Simulation summary

| compound | symmetry | case | theory | remark | result | measured |
|---|---|---|---|---|---|---|
| SnCdS | P3m1 | +2.4% biaxial strain in the (0001) plane, other dimensions held | GGA-PBEsol | - | density of states within about 0.2 eV of the Fermi energy 0.327 states/eV per atom; Fermi velocity averaged over the Fermi surface 7.145 10⁵ m/s; energy relative to the unstrained structure 7.361 meV per atom; average in-plane stress (σxx + σyy)/2 (tensile > 0) 2.136 GPa | - |
| cubic TiS2 | Fd-3m | +2% biaxial strain in the (110) plane | GGA-PBEsol | - | average volume per atom 19.0 A^3/atom | unstrained TiS2 (C2/m): volume 39.12 Å³/atom (diffraction) |
| AlVHf2 | P4/mmm | on the lattice of Hf2VIn | LDA | - | density of states within about 0.2 eV of the Fermi energy 1.212 states/eV per atom; Fermi velocity averaged over the Fermi surface 2.603 10⁵ m/s; spin polarization near EF -21.80 %; largest on-site spin moment 0.481 Bohr magnetons | - |
| MoP (molybdenum monophosphide) | P63/mmc | - | GGA-PBEsol | - | density of states within about 0.2 eV of the Fermi energy 0.417 states/eV per atom; Fermi velocity averaged over the Fermi surface 6.032 10⁵ m/s | - |
| In4Bi | Cmce | - | TM | doubtful: it includes the strain energy of another functional's geometry | E − E(C2/m) 78.90 meV per atom | - |
| L12 Pt3Hf | - | - | r²SCAN | - | average volume per atom 16.1 A^3/atom | Pt3Hf (P63/mmc): volume 15.83 Å³/atom (diffraction) |
| InFe3 | Pm-3n | - | r²SCAN | - | magnetic moment 1.98 μB/atom | - |
| BaSbH | P1 | +1.5% biaxial strain in the (010) plane | GGA-PBEsol | - | average in-plane stress (σxx + σyy)/2 (tensile > 0) 0.670 GPa | - |